First-principles data

## (001)-oriented Sm₃SbO₃ surface [C2/m], 10.5 Å film
PBEsol results
mean nearest-neighbour (NN) spacing: 2.381 Å
height difference between the highest and lowest nuclei in the film: 8.724 Å
closest atom–atom distance: 2.172 Å

## high-pressure uranium trioxide, Se_O (site 1 of 3), 1 in 24
MACE-MPA-0 (machine-learned potential) results
energy of substitution: 3.9 eV

## (100)-oriented Ta₃Al₂ surface [P4/mbm], 10.4 Å film
HISS+SOC results
E_vac − E_F: 4.3 eV

## Y₃Lu₃Ru₄Ni₂ [I4/mmm]
r²SCAN results
bulk modulus K: 115 GPa

## PdGeS₂Se [C2/m]
LDA results
m_e*: 0.35 m_e

## MnPd₁₄Ga [P4/mmm], neutral V_Pd (site 4 of 5), 32-atom cell, from the pure elements
PBEsol results
E_f: 1.2 eV

## (110)-oriented IrRhZnSn surface [F4̄3m], 4.4 Å film
LDA results
remark: doubtful: it includes the strain energy of another functional's geometry
surface formation energy: 1.8 J/m^2

## TaPt₄Zn₃ [P4/mmm], neutral V_Pt (next to 4 Pt, 4 Ta and 4 Zn), 32-atom cell
PBEsol results
electronic density of states near the Fermi level (within about 0.4 eV): 0.365 states/eV per atom

## YRu2Ga2B [P4/mmm], Cu substituting for Ru, 1 in 8
r2SCAN+rVV10 results
energy of substitution: 1.5 eV

## CaMgIn [P31m], neutral Mg_Ca, 27-atom cell
HSEsol results
electronic density of states near the Fermi level (within about 0.4 eV): 0.467 states/eV per atom

## Pt₂Te₂Se₅S₃ [P1]
optB88-vdW results
calculated bandgap: 0.0 eV

## BiNbO₄ (bismuth niobate) [P1̄], Ce_Nb (site 2 of 2), 1 in 4
r²SCAN results
energy of substitution: 0.8 eV

## (100)-oriented Li₂SrGeS₄ surface [I4̄2m], 13.0 Å film
HSE06 results
calculated direct band gap: 3.424 eV
experiment: bulk Li2SrGeS4 (I-42m): band gap 3.75 eV (powder, optical absorption edge)

## (010)-oriented Ta₂Nb₇ surface [C2/m], 4.6 Å film
r²SCAN results
mean nearest-neighbour (NN) spacing: 2.689 Å
height difference between the highest and lowest nuclei in the film: 2.231 Å
closest atom–atom distance: 2.677 Å

## Co₄Si₅ [P2₁/m], Ru_Co (site 1 of 4), 1 in 16
HSE06 results
electronic density of states near the Fermi level (within about 0.4 eV): 0.153 states/eV per atom

## Hf3ZrC2 [R-3m], V substituting for Hf, 1 in 12
r²SCAN results
energy of substitution: 0.9 eV

## YbAuSb, (10-10) film, about 8 Å thick, with Ag for the outermost Au
PBEsol results
E_vac − E_F: 4.2 eV

## ThIr2Ge2 [Cmme], Sn substituting for Ge (5-fold site), 1 in 12
r²SCAN results
a-axis lattice constant: 6.058 Å
b-axis lattice constant: 6.056 Å
unit-cell edge length c: 10.16 Å
average of the 5 shortest interatomic distances from the doping site: 2.624 Å
lattice volume change on a per-atom basis: 1.545 %

## zinc-blende ZnS [F-43m], Cl substituting for S, 1 in 16
r²SCAN results
calculated widest DOS gap near the Fermi level E_F: 2.563 eV
calculated ε(lowest unoccupied) − ε(highest occupied): 0.000 eV
experiment: undoped ZnS (cubic, F-43m): band gap 3.68 eV (298 K)

## (110)-oriented LaGa₄Al surface [Cmcm], 8.6 Å film
SG4 results
E_vac − E_F: 3.2 eV

## NaSrLaF₆ [P3]
PBEsol results
a-axis lattice constant: 6.179 Å
unit-cell edge length c: 3.806 Å

## Fe₄Al₃, (001) film, about 10 Å thick ({100} on the underlying cubic axes), with Ga for the outermost Al
PBEsol+DMFT results
largest local d moment surviving at long times in the paramagnet: 1.568 μB
largest instantaneous d-shell magnetic moment: 2.197 μB

## TiCo2Al, (100) film, about 9 Å thick (on the ordered crystal's own axes), with Mg for the outermost Al
PBEsol results
remark: doubtful: the cells may be in different spin or electronic states, so their differences needn't come from the stated change
electronic density of states near the Fermi level (within about 0.2 eV): 0.876 states/eV per atom

## Ti₄Nb₄Rh [I4/mmm], vanadium-for-Nb substitution, 1 in 12
r²SCAN results
a-axis lattice constant: 9.698 Å
unit-cell edge length c: 3.190 Å
average of the 8 shortest interatomic distances from the doping site: 2.746 Å
lattice volume change on a per-atom basis: -0.984 %